Relaxed structures from a DFT study of P on O's site in ZrO2 (P21/c)

They can include metastable forms and reference structures, such as a clean host or a free molecule. Learned potentials proposed many of the starting structures, and made any amorphous part.

A periodic cell (O47PZr24, charge +7), relaxed in r2SCAN with forces of up to 0.30 eV/Å left:
72
Lattice="6.0144 -5.2253 -5.2696 6.0144 5.2253 -5.2696 3.4302 0 10.5104" pbc="T T T"
O 8.761 1.108 -7.092
Zr 10.404 -0.337 -6.722
Zr 7.48 -2.835 -6.446
O 9.152 -1.761 -6.137
O 10.939 1.205 -5.298
O 6.331 -1.231 -5.217
O 6.221 3.929 -5.172
O 11.465 -1.295 -5.124
O 8.119 -3.469 -4.519
O 8.098 1.818 -4.536
Zr 9.907 2.761 -4.184
Zr 9.834 -2.385 -4.117
Zr 7.022 0.335 -3.793
Zr 12.051 0.159 -3.676
O 8.617 -0.873 -3.449
O 4.53 -1.411 -2.964
O 5.336 1.266 -2.716
O 10.466 1.374 -2.733
O 5.043 -3.633 -2.549
O 10.958 -1.311 -2.502
O 5.851 3.882 -2.543
P 3.631 -2.842 -2.42
O 7.546 -4.414 -1.899
O 2.495 0.738 -1.887
O 7.67 0.863 -1.867
Zr 14.479 -0.244 -1.565
O 12.801 0.934 -1.636
Zr 9.402 -0.2 -1.513
Zr 4.27 0.04 -1.427
O 3.132 -1.927 -1.208
Zr 6.583 2.422 -1.096
Zr 6.604 -2.898 -0.899
O 8.309 3.474 -0.893
O 8.197 -1.72 -0.813
O 4.967 1.337 -0.053
O 10.222 1.302 -0.072
O 5.352 -1.276 -0.04
O 10.543 -1.256 0.105
O 7.333 1.722 0.764
O 7.248 -3.492 0.882
Zr 8.99 -2.337 1.123
Zr 8.993 2.842 1.063
O 12.371 2.229 1.385
Zr 1.034 0.136 1.454
Zr 11.19 0.141 1.507
Zr 6.08 0.259 1.506
O 2.722 -0.829 1.578
O 7.797 -0.84 1.788
O 12.987 -0.754 1.779
O 7.788 4.371 1.814
O 9.623 -3.824 2.504
O 9.69 1.349 2.547
O 4.465 1.36 2.525
O 4.934 -1.325 2.647
O 10.189 -1.275 2.71
O 10.113 3.905 2.697
O 6.81 0.926 3.38
Zr 8.529 -0.113 3.637
Zr 3.381 -0.154 3.676
Zr 5.493 -2.73 4.043
Zr 5.604 2.401 4.147
Zr 10.521 2.452 4.181
O 7.266 -1.644 4.362
O 7.345 3.454 4.463
O 9.308 -4.033 5.097
O 3.964 1.298 5.132
O 9.142 1.276 5.161
O 4.563 -1.205 5.31
Zr 8.295 -2.467 5.782
O 6.346 1.661 6.094
Zr 8.03 2.823 6.369
Zr 4.986 0.286 6.719

A periodic cell (O47PZr24, charge +6, atomic moments summing to 0.7 μB), relaxed in r2SCAN with forces of up to 0.52 eV/Å left:
72
Lattice="6.0144 -5.2253 -5.2696 6.0144 5.2253 -5.2696 3.4302 0 10.5104" pbc="T T T"
O 8.721 1.042 -7.255
Zr 10.152 -0.319 -6.716
Zr 7.375 2.346 -6.431
O 8.986 -1.716 -5.89
O 10.921 1.254 -5.408
O 11.426 -1.309 -5.168
O 6.186 3.75 -5.189
O 6.464 -1.676 -4.683
O 8.191 1.632 -4.567
Zr 10.021 -2.457 -4.165
O 8.059 -3.455 -4.118
Zr 9.793 2.807 -4.133
Zr 12.102 0.173 -3.773
Zr 6.867 0.422 -3.72
P 7.184 -2.309 -3.329
O 8.392 -1.174 -3.308
O 5.928 -3.614 -2.875
O 10.517 1.29 -2.781
O 5.364 1.431 -2.723
O 10.885 -1.338 -2.553
O 5.815 4.056 -2.519
O 6.008 -1.228 -2.435
O 7.8 1.038 -1.957
O 12.955 0.978 -2.021
O 2.569 0.935 -1.8
Zr 4.202 -0.199 -1.49
Zr 9.399 -0.201 -1.467
Zr 11.676 2.295 -1.2
Zr 6.559 2.446 -1.11
Zr 6.432 -2.707 -0.845
O 8.196 3.659 -0.76
O 8.189 -1.67 -0.712
O 2.969 -1.614 -0.686
O 10.109 1.244 -0.148
O 4.928 1.28 -0.104
O 5.341 -1.286 0.137
O 10.529 -1.335 0.148
O 7.413 -3.752 0.576
O 12.489 1.456 0.609
O 7.325 1.636 0.671
Zr 8.995 -2.45 1.118
Zr 8.992 2.806 1.081
Zr 0.867 -0.088 1.358
Zr 11.185 0.149 1.518
Zr 6.093 0.227 1.484
O 7.704 -1.009 1.831
O 7.702 4.167 1.876
O 12.812 -1.067 1.975
O 2.609 -0.854 1.958
O 9.687 -3.931 2.461
O 4.477 1.291 2.519
O 9.665 1.291 2.479
O 5.012 -1.391 2.742
O 10.118 3.849 2.71
O 10.067 -1.352 2.844
O 6.84 0.978 3.305
Zr 8.436 -0.164 3.627
Zr 8.512 4.925 3.67
Zr 3.608 -0.321 3.791
Zr 10.728 -2.886 4.067
Zr 5.593 2.4 4.152
O 7.458 -1.734 4.534
O 7.223 3.582 4.534
O 9.321 -4.118 5.068
O 9.249 1.1 5.109
O 4.066 1.215 5.122
O 4.628 -1.349 5.363
O 6.425 1.569 5.97
Zr 7.881 -2.505 6.337
Zr 7.969 2.795 6.347
Zr 5.195 0.161 6.782
O 6.92 -0.993 7.196

A periodic cell (O47PZr24, charge +7), relaxed in r2SCAN with forces of up to 0.32 eV/Å left:
72
Lattice="6.0144 -5.2253 -5.2696 6.0144 5.2253 -5.2696 3.4302 0 10.5104" pbc="T T T"
O 8.619 1.102 -7.173
Zr 10.124 -0.113 -6.838
Zr 7.38 -2.759 -6.436
Zr 7.325 2.479 -6.332
O 9.171 -1.66 -5.988
O 11.824 -1.145 -5.395
O 10.92 1.339 -5.334
O 6.252 -1.263 -5.198
O 6.167 3.966 -5.14
O 8.141 -3.59 -4.541
O 8.117 1.756 -4.42
Zr 9.741 -2.471 -4.152
Zr 9.896 2.673 -4.218
Zr 6.742 -4.914 -4.009
Zr 6.919 0.202 -3.794
Zr 12.032 0.154 -3.637
O 8.579 -0.994 -3.398
O 5.469 -3.836 -2.758
O 5.357 1.4 -2.769
O 10.486 1.266 -2.697
O 10.98 -1.359 -2.65
O 5.757 -1.257 -2.571
O 6.134 4.108 -2.341
O 7.698 0.79 -1.857
O 2.601 1.036 -1.923
Zr 14.538 -0.176 -1.631
Zr 9.403 -0.26 -1.545
Zr 4.134 -0.217 -1.504
Zr 6.412 -2.617 -1.197
Zr 6.444 2.099 -1.13
P 7.048 4.741 -1.096
O 8.148 3.62 -0.884
O 8.219 -1.905 -0.769
O 2.872 -1.411 -0.406
O 7.281 -4.484 -0.11
O 4.915 1.244 -0.091
O 10.086 1.29 -0.132
O 5.436 -1.329 0.044
O 10.578 -1.245 0.063
O 12.535 1.586 0.592
O 7.339 1.611 0.687
Zr 9.152 -2.341 1.106
Zr 9.007 2.773 1.161
Zr 6.139 0.179 1.493
Zr 11.244 0.275 1.454
O 7.743 -1.076 1.844
O 13.035 -0.887 1.873
O 7.721 4.218 1.867
O 9.689 -3.848 2.445
O 4.527 1.307 2.503
O 9.684 1.354 2.493
O 4.81 -1.369 2.626
O 10.194 -1.282 2.683
O 10.092 3.93 2.758
O 1.916 0.362 3.019
O 7.001 -4.036 3.073
O 6.882 0.934 3.305
Zr 8.561 -0.208 3.701
Zr 3.758 -0.103 3.819
Zr 5.652 -2.842 4.136
Zr 5.724 2.429 4.077
O 7.231 -1.543 4.538
O 7.273 3.646 4.469
O 9.192 -3.866 5.022
O 9.238 1.303 5.092
O 4.167 1.329 5.152
O 4.514 -1.295 5.374
O 6.481 1.61 5.915
Zr 8.064 -2.32 6.292
Zr 8.032 2.762 6.277
Zr 5.23 0.21 6.801
O 6.766 -1.074 7.269

A periodic cell (O47PZr24, charge +6, atomic moments summing to 0.7 μB), relaxed in r2SCAN with forces of up to 0.37 eV/Å left:
72
Lattice="6.0144 -5.2253 -5.2696 6.0144 5.2253 -5.2696 3.4302 0 10.5104" pbc="T T T"
O 8.645 1.082 -7.163
Zr 10.217 -0.122 -6.85
Zr 7.405 -2.765 -6.45
Zr 7.349 2.459 -6.346
O 9.171 -1.659 -6.018
O 11.734 -1.178 -5.33
O 10.923 1.345 -5.314
O 6.253 -1.265 -5.209
O 6.184 3.967 -5.171
O 8.165 -3.588 -4.552
O 8.117 1.763 -4.423
Zr 9.778 -2.445 -4.182
Zr 9.901 2.682 -4.22
Zr 6.761 -4.919 -4.014
Zr 6.928 0.195 -3.797
Zr 12.041 0.151 -3.601
O 8.6 -0.979 -3.418
O 5.421 -3.838 -2.844
O 5.357 1.358 -2.772
O 10.492 1.275 -2.689
O 10.968 -1.366 -2.61
O 5.785 -1.295 -2.573
O 6.149 4 -2.423
O 13.014 1.162 -2.138
O 7.713 0.817 -1.873
O 2.609 1.011 -1.926
Zr 14.557 -0.199 -1.621
Zr 9.393 -0.269 -1.536
Zr 4.182 -0.228 -1.513
Zr 6.419 -2.714 -1.207
Zr 6.463 2.153 -1.158
P 6.915 4.898 -1.059
O 8.056 3.744 -0.863
O 8.207 -1.909 -0.789
O 2.887 -1.414 -0.418
O 4.931 1.245 -0.111
O 10.081 1.282 -0.132
O 5.455 -1.345 0.031
O 7.38 -4.44 0.101
O 10.555 -1.258 0.078
O 12.514 1.603 0.6
O 7.346 1.61 0.662
Zr 9.116 -2.371 1.09
Zr 8.993 2.779 1.154
Zr 6.126 0.187 1.473
Zr 11.255 0.258 1.466
O 7.725 -1.084 1.833
O 13.019 -0.903 1.873
O 7.688 4.146 1.937
O 9.694 -3.869 2.427
O 4.516 1.307 2.492
O 9.691 1.349 2.485
O 4.757 -1.349 2.628
O 10.171 -1.299 2.676
O 10.107 3.916 2.74
O 1.835 0.533 3.076
O 6.895 0.947 3.28
Zr 8.562 -0.214 3.689
Zr 3.683 -0.08 3.82
Zr 5.633 -2.839 4.139
Zr 5.742 2.426 4.085
O 7.22 -1.539 4.521
O 7.273 3.654 4.511
O 9.216 -3.873 5.005
O 4.197 1.326 5.138
O 9.25 1.297 5.084
O 4.483 -1.292 5.356
O 6.509 1.607 5.925
Zr 8.073 -2.328 6.277
Zr 8.067 2.779 6.299
Zr 5.249 0.206 6.792
O 6.787 -1.075 7.258

A periodic cell (O47PZr24, charge +7), relaxed in r2SCAN with forces of up to 0.38 eV/Å left:
72
Lattice="6.0144 -5.2253 -5.2696 6.0144 5.2253 -5.2696 3.4302 0 10.5104" pbc="T T T"
O 8.576 0.882 -7.126
Zr 10.15 -0.354 -6.77
O 9.069 -1.824 -5.997
O 10.808 1.195 -5.321
O 11.468 -1.298 -5.211
O 6.255 -1.232 -5.237
O 6.189 3.879 -5.241
O 8.036 1.774 -4.429
Zr 10.082 -2.467 -4.223
O 8.016 -3.313 -4.059
Zr 9.698 2.848 -4.098
Zr 6.778 0.359 -3.849
Zr 12.083 0.112 -3.696
O 8.417 -1.099 -3.464
P 7.493 -2.342 -2.917
O 6.134 -1.474 -2.701
O 5.319 1.347 -2.749
O 10.435 1.278 -2.747
O 10.911 -1.35 -2.599
O 5.819 3.955 -2.581
O 6.304 -3.741 -2.511
O 12.848 0.877 -1.889
O 7.649 0.775 -1.842
Zr 14.534 -0.265 -1.57
Zr 9.434 -0.126 -1.566
O 2.449 0.835 -1.631
O 8.182 -2.396 -1.499
Zr 4.133 -0.142 -1.484
Zr 6.567 2.397 -1.146
O 8.243 3.573 -0.863
O 3.046 -1.739 -0.754
Zr 6.226 -2.809 -0.639
O 10.092 1.25 -0.154
O 4.948 1.282 -0.114
O 10.34 -1.319 0.012
O 5.304 -1.225 0.125
O 7.273 1.735 0.736
O 7.312 -3.613 0.766
O 12.456 1.661 0.751
Zr 8.993 2.814 1.074
Zr 9.068 -2.519 1.165
Zr 0.859 -0.041 1.396
Zr 6.137 0.229 1.514
Zr 11.2 0.183 1.469
O 7.795 -0.965 1.634
O 7.769 4.267 1.843
O 12.886 -0.938 1.854
O 2.64 -0.73 1.891
O 9.657 1.299 2.45
O 9.667 -3.917 2.54
O 4.499 1.307 2.52
O 4.976 -1.402 2.727
O 10.128 -1.387 2.681
O 10.129 3.857 2.696
O 6.824 0.866 3.392
Zr 8.554 -0.182 3.638
Zr 3.603 -0.289 3.78
Zr 5.638 -2.888 4.111
Zr 10.702 -2.775 4.112
Zr 10.784 2.379 4.066
Zr 5.605 2.375 4.154
O 7.355 -1.731 4.39
O 7.234 3.54 4.475
O 9.154 1.288 5.065
O 9.26 -3.97 5.195
O 4.034 1.197 5.175
O 4.62 -1.313 5.363
O 6.318 1.707 6.078
Zr 8.025 -2.371 6.164
Zr 8.01 2.801 6.313
Zr 5.213 0.144 6.806
O 7.045 -0.858 7.133

A periodic cell (O47PZr24, charge +3), relaxed in r2SCAN with forces of up to 0.42 eV/Å left:
72
Lattice="6.0144 -5.2253 -5.2696 6.0144 5.2253 -5.2696 3.4302 0 10.5104" pbc="T T T"
O 8.57 0.906 -7.098
Zr 10.261 -0.226 -6.807
Zr 7.333 -2.802 -6.39
Zr 7.339 2.395 -6.394
O 9.045 -1.75 -6.121
O 10.776 1.325 -5.35
O 6.251 -1.268 -5.151
O 11.275 -1.327 -5.167
O 6.259 3.977 -5.222
O 8.036 -3.484 -4.405
O 8.008 1.838 -4.393
Zr 9.757 -2.398 -4.175
Zr 9.752 2.871 -4.149
Zr 11.844 0.25 -3.784
Zr 6.895 0.219 -3.749
O 8.648 -0.805 -3.487
O 5.301 1.351 -2.77
O 5.613 -3.911 -2.658
O 10.386 1.372 -2.72
O 10.957 -1.32 -2.562
O 5.782 -1.33 -2.524
O 5.869 3.875 -2.543
O 12.781 0.777 -1.91
O 2.472 0.87 -1.835
O 7.602 0.831 -1.743
Zr 4.198 -0.204 -1.557
Zr 14.577 -0.132 -1.6
Zr 9.36 -0.227 -1.544
Zr 6.371 2.346 -1.143
Zr 6.38 -2.708 -1.01
O 8.262 -1.936 -0.97
O 8.127 3.588 -0.88
O 3.002 -1.676 -0.765
P 7.663 5.115 -0.286
O 4.891 1.247 -0.128
O 10.057 1.294 -0.124
O 5.373 -1.255 0.065
O 10.547 -1.24 0.056
O 12.434 1.71 0.765
O 7.23 1.876 0.835
O 7.153 -3.341 0.893
Zr 8.994 -2.398 1.059
Zr 9.072 2.727 1.061
O 7.891 4.641 1.321
Zr 0.874 0.13 1.409
Zr 6.145 0.247 1.456
Zr 11.243 0.192 1.5
O 7.883 -0.773 1.674
O 13.004 -0.84 1.759
O 2.654 -0.708 1.956
O 9.618 -3.866 2.462
O 9.661 1.331 2.488
O 4.528 1.373 2.481
O 5.092 -1.403 2.645
O 10.132 -1.345 2.706
O 10.018 3.874 2.654
O 6.764 0.802 3.434
Zr 3.789 -0.156 3.673
Zr 8.543 -0.219 3.699
Zr 5.693 -2.882 4.122
Zr 5.694 2.47 4.113
O 7.439 3.473 4.285
O 7.414 -1.796 4.387
O 9.168 -3.974 5.104
O 4.19 1.31 5.128
O 9.205 1.263 5.095
O 4.583 -1.287 5.303
O 6.421 1.786 6.05
Zr 8.133 -2.398 6.342
Zr 8.127 2.821 6.307
Zr 5.228 0.245 6.754
O 6.903 -0.901 7.039

A periodic cell (O47PZr24, charge +2, atomic moments summing to 0.6 μB), relaxed in r2SCAN with forces of up to 0.20 eV/Å left:
72
Lattice="6.0144 -5.2253 -5.2696 6.0144 5.2253 -5.2696 3.4302 0 10.5104" pbc="T T T"
O 8.506 0.833 -7.064
Zr 10.201 -0.271 -6.772
Zr 7.304 -2.807 -6.374
Zr 7.34 2.368 -6.382
O 9.073 -1.825 -6.04
O 10.78 1.257 -5.321
O 11.452 -1.247 -5.193
O 6.212 3.914 -5.179
O 6.273 -1.312 -5.125
O 8.007 1.822 -4.401
O 8.062 -3.488 -4.178
Zr 9.957 -2.391 -4.158
Zr 9.738 2.83 -4.113
Zr 12.068 0.209 -3.758
Zr 6.913 0.205 -3.739
O 8.724 -0.738 -3.556
O 5.373 -3.947 -2.67
O 5.327 1.341 -2.741
O 10.5 1.334 -2.734
O 5.751 -1.326 -2.514
O 11.034 -1.349 -2.542
O 5.825 3.876 -2.532
P 8.281 -3.094 -2.403
O 12.872 0.912 -1.897
O 2.457 0.862 -1.753
O 7.677 0.856 -1.815
Zr 9.427 -0.201 -1.58
Zr 14.542 -0.247 -1.577
Zr 4.195 -0.174 -1.517
Zr 6.51 2.385 -1.132
Zr 6.188 -2.757 -1.018
O 8.126 -1.775 -0.883
O 3.051 -1.749 -0.786
O 8.213 3.573 -0.826
O 10.085 1.248 -0.139
O 4.936 1.29 -0.137
O 5.322 -1.252 0.145
O 10.477 -1.309 0.072
O 7.259 -3.621 0.609
O 7.288 1.718 0.761
O 12.427 1.671 0.8
Zr 8.967 -2.462 1.064
Zr 8.986 2.825 1.089
Zr 0.753 0.076 1.478
Zr 6.149 0.203 1.487
Zr 11.192 0.178 1.5
O 7.792 -0.987 1.813
O 12.922 -0.926 1.827
O 7.776 4.308 1.816
O 2.567 -0.8 1.904
O 9.612 -3.898 2.485
O 4.675 1.259 2.464
O 9.638 1.311 2.481
O 4.97 -1.39 2.747
O 10.137 -1.386 2.728
O 10.109 3.859 2.73
O 6.888 0.858 3.427
Zr 3.531 -0.289 3.739
Zr 8.562 -0.249 3.73
Zr 5.658 2.363 4.124
Zr 5.657 -2.873 4.165
O 7.33 3.488 4.448
O 7.369 -1.749 4.482
O 9.232 -3.989 5.149
O 4.048 1.238 5.104
O 9.199 1.23 5.128
O 4.57 -1.299 5.377
O 6.355 1.705 6.063
Zr 8.07 2.775 6.348
Zr 8.088 -2.396 6.371
Zr 5.179 0.191 6.794
O 6.885 -0.894 7.095

A periodic cell (O47PZr24, charge +4, atomic moments summing to 0.7 μB), relaxed in r2SCAN with forces of up to 0.48 eV/Å left:
72
Lattice="6.0144 -5.2253 -5.2696 6.0144 5.2253 -5.2696 3.4302 0 10.5104" pbc="T T T"
O 8.578 0.915 -7.103
Zr 10.259 -0.216 -6.817
Zr 7.338 -2.798 -6.385
Zr 7.334 2.397 -6.402
O 9.072 -1.747 -6.108
O 10.815 1.336 -5.338
O 6.257 -1.268 -5.155
O 11.35 -1.256 -5.175
O 6.249 3.978 -5.223
O 8.056 -3.485 -4.396
O 8.019 1.832 -4.417
Zr 9.766 -2.393 -4.191
Zr 9.736 2.885 -4.174
Zr 6.898 0.226 -3.762
Zr 11.756 0.27 -3.693
O 8.658 -0.802 -3.486
O 5.306 1.362 -2.776
O 5.608 -3.898 -2.657
O 10.358 1.394 -2.698
O 5.779 -1.307 -2.538
O 10.943 -1.318 -2.549
O 5.873 3.888 -2.549
O 12.782 0.811 -1.925
O 2.474 0.885 -1.843
O 7.606 0.85 -1.761
Zr 4.193 -0.176 -1.565
Zr 14.575 -0.133 -1.59
Zr 9.327 -0.237 -1.524
Zr 6.391 2.366 -1.155
Zr 6.353 -2.666 -1.048
O 8.232 -1.921 -0.95
O 2.999 -1.661 -0.771
O 8.156 3.625 -0.831
P 7.707 5.146 -0.188
O 4.907 1.281 -0.14
O 10.066 1.271 -0.115
O 10.534 -1.266 0.065
O 5.374 -1.243 0.062
O 7.234 -3.548 0.773
O 12.443 1.701 0.769
O 7.251 1.854 0.811
Zr 9.02 -2.398 1.066
Zr 9.081 2.705 1.065
O 7.848 4.596 1.346
Zr 0.865 0.136 1.407
Zr 6.154 0.26 1.446
Zr 11.247 0.184 1.505
O 7.848 -0.845 1.69
O 13 -0.85 1.767
O 2.644 -0.725 1.962
O 9.613 -3.871 2.466
O 9.661 1.316 2.491
O 4.529 1.368 2.47
O 5.102 -1.401 2.64
O 10.135 -1.348 2.708
O 10.006 3.879 2.65
O 6.774 0.811 3.417
Zr 3.805 -0.188 3.623
Zr 8.546 -0.224 3.703
Zr 5.689 2.449 4.118
Zr 5.692 -2.87 4.157
O 7.412 3.489 4.287
O 7.406 -1.782 4.407
O 9.179 -3.97 5.108
O 4.135 1.272 5.115
O 9.201 1.267 5.093
O 4.581 -1.299 5.296
O 6.399 1.777 6.035
Zr 8.13 -2.387 6.341
Zr 8.118 2.817 6.302
Zr 5.219 0.235 6.753
O 6.893 -0.901 7.047

A periodic cell (O95PZr48, charge +7), relaxed in r2SCAN with forces of up to 0.12 eV/Å left:
144
Lattice="-4.2916 10.4506 -5.2504 -4.2916 -10.4506 -5.2504 -6.8758 0 10.5295" pbc="T T T"
Zr -7.813 -0.01 -8.996
P -6.889 3.143 -8.126
O -8.763 -1.407 -7.774
O -8.989 1.212 -7.72
O -6.942 -4.337 -7.05
Zr -10.419 -0.289 -6.737
O -6.406 2.882 -6.702
Zr -8.122 -2.842 -6.305
O -6.443 -1.553 -6.02
Zr -8.479 2.33 -5.999
O -4.584 -3.865 -5.383
O -4.417 -9.161 -5.29
O -4.563 1.241 -5.342
O -4.501 6.511 -5.339
O -9.863 1.176 -5.18
O -4.273 3.946 -5.189
O -9.212 -1.299 -5.112
O -7.325 1.602 -4.567
O -7.333 -3.509 -4.418
O -7.383 6.936 -4.409
Zr -5.689 -7.64 -4.27
Zr -10.795 -2.408 -4.106
Zr -5.677 -2.328 -4.136
Zr -5.692 8 -4.137
Zr -5.572 2.733 -4.045
Zr -3.534 -4.794 -3.831
Zr -8.549 -5.019 -3.715
Zr -3.356 0.201 -3.692
Zr -8.556 5.422 -3.662
Zr -3.399 5.445 -3.702
Zr -8.599 0.121 -3.615
O -6.84 4.244 -3.545
O -6.852 -0.903 -3.357
O -11.969 -0.842 -3.388
O -6.628 -6.085 -3.346
O -4.059 -6.819 -2.697
O -10.102 -3.881 -2.714
O -4.994 -3.895 -2.699
O -4.964 1.321 -2.69
O -4.989 6.533 -2.722
O -10.121 1.343 -2.648
O -4.489 -1.363 -2.503
O -9.658 -1.341 -2.467
O -4.479 3.85 -2.513
O -9.66 3.873 -2.494
O -2.676 -4.514 -1.776
O -7.751 0.875 -1.805
O -2.632 0.857 -1.774
O -7.789 6.047 -1.791
O -7.877 -4.382 -1.724
O -12.995 0.882 -1.63
Zr -6.048 -0.264 -1.464
Zr -11.243 -0.192 -1.484
Zr -6.036 5.01 -1.511
Zr -6.232 -5.352 -1.425
Zr -3.834 -2.845 -1.064
Zr -8.879 2.406 -1.121
Zr -3.852 2.369 -1.077
Zr -8.99 7.598 -1.074
Zr -9.024 -2.783 -1.024
O -7.224 -7.014 -0.751
O -7.255 -1.759 -0.764
O -2.087 -1.814 -0.844
O -7.153 3.444 -0.829
O -2.082 3.473 -0.807
O -7.233 8.636 -0.805
O -12.416 -1.704 -0.725
O -12.377 3.41 -0.669
O -5.416 -3.976 -0.052
O -10.603 -3.911 -0.063
O -5.375 1.242 -0.06
O -10.503 1.278 -0.076
O -10.56 6.482 -0.05
O -5.384 6.464 -0.078
O -10.086 -6.467 0.119
O -4.952 -6.503 0.111
O -4.899 -1.307 0.14
O -4.853 3.945 0.143
O -9.961 3.985 0.109
O -10.088 -1.243 0.16
O -3.029 1.706 0.841
O -8.326 -8.664 0.943
O -8.254 -3.468 0.885
O -13.418 -3.404 0.913
O -8.236 1.794 0.864
O -8.238 7.001 0.866
Zr -11.302 2.779 1.024
Zr -11.66 -2.389 1.145
Zr -6.458 2.825 1.141
Zr -6.633 -7.637 1.243
Zr -6.491 -2.417 1.151
Zr -9.44 -4.989 1.543
O -13.517 1.972 1.461
Zr -9.321 0.203 1.559
Zr -4.274 0.182 1.567
Zr -9.332 5.465 1.565
O -7.631 -0.853 1.843
O -2.482 -0.852 1.815
O -12.927 4.281 1.808
O -7.628 4.38 1.825
O -7.719 -6.077 1.885
O -12.865 -0.684 1.953
O -10.994 -3.875 2.548
O -10.953 1.338 2.549
O -5.85 -3.904 2.578
O -5.821 1.338 2.558
O -11.007 6.557 2.569
O -10.522 -6.577 2.729
O -10.544 3.907 2.717
O -10.492 -1.362 2.771
O -5.325 -1.362 2.77
O -5.305 3.875 2.759
O -10.493 9.093 2.774
O -8.698 -4.416 3.526
O -8.679 0.835 3.517
O -3.497 0.858 3.494
O -8.665 6.092 3.499
Zr -12.086 -5.395 3.715
Zr -6.928 -5.423 3.768
Zr -11.878 -0.272 3.815
Zr -6.901 -0.209 3.775
Zr -6.897 5.016 3.756
Zr -11.968 5.196 3.767
Zr -9.884 -7.971 4.097
Zr -9.783 -2.834 4.161
Zr -9.825 2.4 4.182
Zr -4.703 2.392 4.186
Zr -9.788 7.644 4.191
O -8.131 3.494 4.446
O -8.074 -1.768 4.463
O -6.284 1.273 5.181
O -10.911 -6.405 5.344
O -10.883 -1.282 5.395
O -5.76 -1.262 5.397
O -10.989 9.159 5.366
O -9.075 -3.483 6.125
O -9.149 1.795 6.12
Zr -7.311 -2.376 6.37
Zr -7.371 2.824 6.356
Zr -5.148 0.196 6.834
O -8.507 -0.857 7.085
O -8.555 4.379 7.079
O -6.716 1.349 7.814
Zr -7.798 -0.23 8.997

A periodic cell (O95PZr48, charge +6, atomic moments summing to 0.6 μB), relaxed in r2SCAN:
144
Lattice="-4.2916 10.4506 -5.2504 -4.2916 -10.4506 -5.2504 -6.8758 0 10.5295" pbc="T T T"
Zr -7.86 0.295 -9.222
O -8.447 -1.217 -7.614
O -6.761 0.529 -7.378
O -6.854 -4.302 -7.124
Zr -10.404 -0.126 -6.774
Zr -8.165 -3.051 -6.368
Zr -8.261 2.504 -6.363
P -7.676 -0.303 -6.234
O -6.541 -1.443 -6.044
O -6.449 3.317 -5.985
O -4.587 -9.138 -5.442
O -4.551 -3.928 -5.386
O -4.496 6.486 -5.387
O -8.86 -1.155 -5.26
O -9.729 1.329 -5.252
O -4.417 1.326 -5.341
O -7.238 0.808 -5.08
O -9.192 3.898 -5.129
O -7.304 -3.561 -4.543
O -7.35 6.857 -4.491
Zr -5.686 -7.556 -4.185
Zr -5.719 7.966 -4.229
Zr -10.887 -2.459 -4.093
Zr -5.627 -2.423 -4.073
Zr -5.517 2.857 -4.121
Zr -3.348 5.448 -3.75
Zr -8.559 -5.019 -3.727
Zr -3.392 -5.021 -3.739
Zr -3.332 0.231 -3.707
Zr -8.587 5.411 -3.7
Zr -8.613 0.179 -3.516
O -6.87 -6.124 -3.399
O -6.9 4.158 -3.395
O -6.909 -1.062 -3.268
O -12.068 -1.014 -3.275
O -4.908 -9.065 -2.79
O -4.962 1.347 -2.771
O -4.959 6.588 -2.758
O -10.102 -3.887 -2.731
O -4.967 -3.877 -2.742
O -10.147 1.338 -2.642
O -4.543 -6.545 -2.511
O -9.67 -1.328 -2.547
O -4.489 -1.334 -2.506
O -9.646 3.888 -2.485
O -4.483 3.91 -2.535
O -7.643 1.104 -2
O -7.737 -4.258 -1.882
O -12.915 0.952 -1.859
O -7.738 6.158 -1.872
O -2.653 -4.398 -1.819
O -2.638 0.881 -1.829
Zr -6.115 -5.435 -1.503
Zr -11.281 -0.202 -1.456
Zr -6.02 -0.222 -1.512
Zr -6.115 4.951 -1.529
Zr -3.857 -2.867 -1.117
Zr -8.905 -2.804 -1.105
Zr -8.997 2.424 -1.065
Zr -3.822 2.402 -1.099
Zr -8.963 7.62 -1.102
O -2.132 -1.776 -0.838
O -2.136 3.551 -0.807
O -7.281 -6.918 -0.75
O -7.298 -1.597 -0.702
O -7.314 3.568 -0.716
O -7.143 8.76 -0.716
O -12.582 -1.464 -0.447
O -5.416 -3.986 -0.093
O -10.528 -3.932 -0.122
O -10.539 1.268 -0.071
O -5.377 1.265 -0.111
O -10.516 6.497 -0.091
O -5.416 6.48 -0.11
O -10.048 -6.483 0.111
O -10.062 -1.292 0.087
O -4.893 -1.298 0.128
O -4.928 3.946 0.1
O -10.084 3.941 0.157
O -8.205 -8.789 0.784
O -8.182 -3.537 0.764
O -13.326 1.581 0.759
O -8.154 1.639 0.757
O -3.039 1.702 0.775
O -8.204 6.903 0.8
O -13.356 -3.432 0.875
Zr -11.515 -2.57 1.019
Zr -6.543 -7.652 1.147
Zr -6.481 -2.394 1.132
Zr -11.654 2.82 1.113
Zr -6.48 2.828 1.118
Zr -9.347 -5.04 1.536
Zr -9.358 0.206 1.495
Zr -4.247 0.219 1.507
Zr -9.429 5.421 1.57
O -7.692 -6.146 1.889
O -7.724 -0.964 1.904
O -2.4 -0.89 1.859
O -12.903 4.234 1.905
O -7.728 4.285 1.894
O -10.924 -3.934 2.523
O -5.813 -3.884 2.543
O -10.97 1.323 2.528
O -5.811 1.325 2.512
O -11.008 6.514 2.542
O -10.485 -6.584 2.746
O -10.733 -1.369 2.66
O -5.346 3.888 2.732
O -5.311 -1.338 2.755
O -10.518 3.873 2.771
O -10.517 9.076 2.768
O -8.607 -4.323 3.436
O -8.68 0.853 3.443
O -3.458 0.941 3.392
O -8.588 6.223 3.445
Zr -12.035 -5.457 3.739
Zr -12.109 4.974 3.74
Zr -6.902 5.005 3.714
Zr -6.915 -5.443 3.772
Zr -6.917 -0.238 3.759
Zr -11.757 -0.081 3.847
Zr -9.826 -8.04 4.125
Zr -9.81 -2.883 4.177
Zr -9.733 2.448 4.162
Zr -4.706 2.402 4.16
Zr -9.847 7.635 4.185
O -8.138 -6.925 4.514
O -8.156 -1.708 4.499
O -8.1 3.551 4.493
O -6.265 1.274 5.137
O -10.938 -6.495 5.382
O -10.967 -1.273 5.388
O -5.776 -1.289 5.373
O -10.963 3.963 5.392
O -11.019 9.175 5.393
O -9.058 -3.556 6.052
O -9.033 1.743 6.086
Zr -7.34 -2.425 6.368
Zr -7.318 2.83 6.382
Zr -5.137 0.205 6.789
O -8.551 -0.916 7.091
O -8.531 4.346 7.088
O -6.687 1.315 7.766
Zr -7.819 -0.248 8.956
